## α-bismuth
PBE results
cell volume per atom: 36.8 Å^3/atom
measured: volume 34.99 Å³/atom (4 K, diffraction)

## Sr₂Tl₂NP (Pmmm, no. 47), under 1 GPa pressure
PET-OMat-S (machine-learned potential) results
cell volume per atom: 28.3 Å^3/atom

## In₂GaAs₃ (P3m1, no. 156)
PBEsol results
cell volume per atom: 26.4 Å^3/atom

## InGaAlSb₃ (P3m1, no. 156)
PBE results
cell volume per atom: 32.1 Å^3/atom

## titanium dioxide (TiO₂) (Fd3̄m, no. 227)
GFN1-xTB (tight binding) results
cell volume per atom: 21.2 Å^3/atom
measured: TiO2 (P42/mnm): volume 10.41 Å³/atom (diffraction)

## tungsten phosphide (WP) (P6̄m2, no. 187)
r2SCAN results
cell volume per atom: 14.5 Å^3/atom
measured: WP (Pnma): volume 14.39 Å³/atom (diffraction)

## lanthanum aluminate (LaAlO₃) (P3m1, no. 156)
SevenNet-0 (machine-learned potential) results
remark: doubtful: it relaxed to a cell whose proportions differ from the given one's by over 8%
cell volume per atom: 14.1 Å^3/atom
measured: LaAlO3 (Pm-3m): volume 11.11 Å³/atom (diffraction)

## InLiO (P4222), at 8 GPa
SevenNet-0 (machine-learned potential) results
remark: doubtful: it relaxed to a cell whose proportions differ from the given one's by over 8%
cell volume per atom: 14.6 Å^3/atom

## Na2Hf3Cl8 (R3m)
PBEsol results
cell volume per atom: 22.4 Å^3/atom

## hexagonal close-packed tin, under 3 GPa pressure
GFN1-xTB (tight binding) results
cell volume per atom: 19.7 Å^3/atom
measured: Sn (I41/amd) at ambient pressure: volume 27.05 Å³/atom (diffraction)

## SiSn (Pm3̄m, no. 221)
GFN1-xTB (tight binding) results
cell volume per atom: 17.2 Å^3/atom

## In₄P₂AsSb (Amm2, no. 38)
PET-OMat-S (machine-learned potential) results
cell volume per atom: 29.7 Å^3/atom

## FeCoB₂ (I4̄m2, no. 119), +1% [100] uniaxial strain
MACE-MPA-0 (machine-learned potential) results
cell volume per atom: 7.8 Å^3/atom

## BaSr₂Ti₃O₉ (P4/mmm, no. 123), biaxial ε_∥ = -1.6%, (001) plane
PET-OMat-S (machine-learned potential) results
cell volume per atom: 12.3 Å^3/atom

## MnFeCo₂ (P4mm, no. 99), +1% [100] uniaxial strain
WC results
remark: doubtful
cell volume per atom: 10.5 Å^3/atom

## rock-salt scandium nitride, -0.8% [110] uniaxial strain
LDA results
cell volume per atom: 10.8 Å^3/atom
measured: unstrained ScN (Fm-3m): volume 10.94 Å³/atom (diffraction)

## NiAu (C2/m), -2% biaxial strain in the (100) plane
SevenNet-l3i5 (machine-learned potential) results
cell volume per atom: 14.3 Å^3/atom

## PbAs₂S₄ (Pnma, no. 62)
PET-MAD-S 1.6 (machine-learned potential) results
cell volume per atom: 23.9 Å^3/atom
measured: volume 23.16 Å³/atom (diffraction)

## Ga₂AlBAs₄ (Pm, no. 6)
PET-OMat-S+D3(BJ) (machine-learned potential) results
cell volume per atom: 20.4 Å^3/atom

## MnSiN2 (Pna21), -0.5% biaxial strain in the (010) plane
PBEsol results
cell volume per atom: 10.3 Å^3/atom
measured: unstrained MnSiN2 (Pna21): volume 10.83 Å³/atom (diffraction)

## Ti₂ZrC₃ (I4/mmm, no. 139)
PET-MAD-S 1.6 (machine-learned potential) results
cell volume per atom: 11.3 Å^3/atom

## W₃MoS₆Se₂ (Imm2, no. 44)
PBE+D3(BJ) results
cell volume per atom: 18.0 Å^3/atom

## magnesium germanium nitride (MgGeN₂) (P3m1, no. 156), -0.8% [0001] uniaxial strain
PET-OMat-S (machine-learned potential) results
cell volume per atom: 12.3 Å^3/atom

## La₂Ag₄TlCd (P4/mmm, no. 123)
PBEsol results
cell volume per atom: 22.6 Å^3/atom